{"formula": "L10 VRh", "case": "(110)-oriented surface, 9.5-Å-thick slab", "xc": "BEEF-vdW", "computed band gap Eg [eV]": 0.00}
{"formula": "Ba4GeBr4", "sg": "C2/m", "case": "(001)-oriented surface, 10.0-Å-thick slab", "xc": "HISS+SOC", "computed band gap Eg [eV]": 1.13}
{"formula": "Hf2NbC3", "sg": "P-3m1", "case": "(10-10)-oriented surface, 5.6-Å-thick slab", "xc": "r²SCAN+SOC", "computed band gap Eg [eV]": 0.00}
{"formula": "Ti5MnRh4", "sg": "P4/mmm", "case": "(110)-oriented surface, 8.4-Å-thick slab", "xc": "HSE", "computed band gap Eg [eV]": 0.00}
{"formula": "CsLiS", "sg": "P21/m", "xc": "HSE", "computed band gap Eg [eV]": 3.18}
{"formula": "ErMn2Si2", "sg": "I4/mmm", "case": "(100) surface, 5.7 Å film", "xc": "PBEsol+DMFT", "remark": "4f levels left out", "computed band gap Eg [eV]": 0.00}
{"formula": "TiPt2Al", "case": "thin (110)-oriented layer, roughly 8 Å in thickness, outermost Al sites occupied by In", "xc": "HSE", "computed band gap Eg [eV]": 0.00}
{"formula": "CaCoNiGe2", "sg": "I-4m2", "xc": "GGA-PBEsol", "computed band gap Eg [eV]": 0.00}
{"formula": "Ca2GaAl2", "sg": "C2/m", "case": "(010)-oriented surface, 8.9-Å-thick slab", "xc": "DFT-LDA", "computed band gap Eg [eV]": 0.00}
{"formula": "Sr2Ag2Ga", "sg": "C2/c", "xc": "AM05", "computed band gap Eg [eV]": 0.00}
{"formula": "BaSbAs2", "sg": "C2/m", "xc": "HSEsol", "computed band gap Eg [eV]": 0.00}
{"formula": "K2NaIrH6", "sg": "Fm-3m", "case": "(110)-oriented surface, 5.7-Å-thick slab", "xc": "r²SCAN+SOC", "computed band gap Eg [eV]": 2.22}
{"formula": "CoTi2Si2", "sg": "P4/mbm", "case": "(100)-oriented surface, 11.8-Å-thick slab", "xc": "HSE", "computed band gap Eg [eV]": 0.00}
{"formula": "La4AsPSe2", "sg": "C2", "xc": "HSE", "computed band gap Eg [eV]": 0.00}
{"formula": "Ca2SnSe4", "sg": "Pbam", "case": "(010) surface, 17.5 Å film", "xc": "HSE", "computed band gap Eg [eV]": 1.22}
{"formula": "Tl2HgSe2", "sg": "Pbam", "case": "(010)-oriented surface, 22.8-Å-thick slab", "xc": "HISS", "computed band gap Eg [eV]": 1.30}
{"formula": "trirutile-type Li2GeF6", "xc": "HISS", "computed band gap Eg [eV]": 10.14}
{"formula": "Sc3IrRh2Sn3", "sg": "P-62m", "case": "(10-10)-oriented surface, 19.2-Å-thick slab", "xc": "DFT-LDA", "computed band gap Eg [eV]": 0.00}
{"formula": "Ca2Mg2Cu", "sg": "R-3m", "case": "(11-20) surface, 7.8 Å film", "xc": "HISS", "computed band gap Eg [eV]": 0.00}
{"formula": "HgPb2Br4", "sg": "C2/m", "xc": "r²SCAN+rVV10", "computed band gap Eg [eV]": 1.50}
{"formula": "Pb2Cd2SnSe5", "sg": "R-3m", "case": "(010)-oriented surface, 8.4-Å-thick slab", "xc": "HSEsol", "computed band gap Eg [eV]": 1.53}
{"formula": "AgAlSe2", "sg": "P3m1", "case": "(11-20)-oriented surface, 3.7-Å-thick slab", "xc": "HSEsol", "remark": "doubtful: the cells may differ in a second way, such as a distortion that only some of them made, so their differences needn't come from the stated change", "computed band gap Eg [eV]": 3.38, "experiment": "bulk AgAlSe2 (I-42d): band gap = 2.55 eV"}
{"formula": "cubic Ca2Sn", "sg": "Fm-3m", "xc": "r²SCAN", "computed band gap Eg [eV]": 0.89, "experiment": "Ca2Sn (Pnma): band gap = 0.9 eV (298 K, from conductivity slope or optical absorption edge, not stated which)"}
{"formula": "Sb2OS2", "sg": "Cmc21", "xc": "HSEsol", "computed band gap Eg [eV]": 0.95}
{"formula": "Zn2OSe", "sg": "I-42d", "xc": "HSE", "computed band gap Eg [eV]": 1.77}
{"formula": "TiCoSi4", "sg": "R-3m", "xc": "DFT-LDA", "computed band gap Eg [eV]": 0.00}
{"formula": "SnSe2", "sg": "R-3m", "case": "ultrathin sheet, 5 monolayers", "xc": "r²SCAN", "computed band gap Eg [eV]": 0.82, "experiment": "bulk SnSe2 (trigonal, P-3m1): band gap = 0.97 eV"}
{"formula": "ZrPd2Si2", "sg": "Cmc21", "xc": "HSE12s", "computed band gap Eg [eV]": 0.00}
{"formula": "TiSnSSe3", "sg": "Cm", "xc": "HISS", "computed band gap Eg [eV]": 0.00}
{"formula": "KNaCdSnS4", "sg": "I-4", "xc": "sX-LDA", "computed band gap Eg [eV]": 2.58}
{"formula": "MoMnAs", "case": "thin (110)-oriented layer, ~8 Å thick, indexed on the ordered crystal's axes, outermost Mn replaced by Ti", "xc": "HSE", "computed band gap Eg [eV]": 0.00}
{"formula": "LaScPt2Ge2", "sg": "P-3m1", "case": "(11-20) surface, 8.7 Å film", "xc": "WC", "computed band gap Eg [eV]": 0.00}